At the DFT-r2SCAN level, orthorhombic N5V4Zr (space group Immm) (uniaxially strained by -1.2% along [100]) shows a unit cell dimension a of 2.954 angstrom, a length of lattice vector b of 4.226 angstrom, a unit-cell parameter c of 15.05 angstrom, a calculated density of 6.454 g/cm3, a mean nearest-neighbour (NN) spacing of 2.036 angstrom and a shortest N nearest-neighbour distance of 2.013 angstrom.

At the DFT-PBEsol level, half-Heusler BiNiSc (space group F-43m) shows a unit cell dimension a of 6.167 angstrom, a calculated density of 8.854 g/cm3 and a mean nearest-neighbour (NN) spacing of 2.670 angstrom. As measured, it has a = 6.182 Å (powder XRD).

According to DFT-PBEsol, tetragonal Co9Ta2Ti (space group P4/mmm) (2.5 GPa) has a unit cell dimension a of 3.559 angstrom, a unit-cell parameter c of 10.65 angstrom, a calculated density of 11.58 g/cm3, a mean nearest-neighbour (NN) spacing of 2.500 angstrom, a shortest Ta nearest-neighbour distance of 2.517 angstrom and a maximum distance from Ta to its first-shell neighbors of 2.536 angstrom.

At the DFT-PBEsol level, cubic IrSi (space group F-43m) (12 GPa) shows a unit cell dimension a of 5.179 angstrom, a calculated density of 10.53 g/cm3, a mean nearest-neighbour (NN) spacing of 2.243 angstrom and an Ir-site bond length averaged over the 4 nearest neighbours of 2.243 angstrom. As measured, IrSi (Pnma) at ambient pressure has a density of 13.1 g/cm³.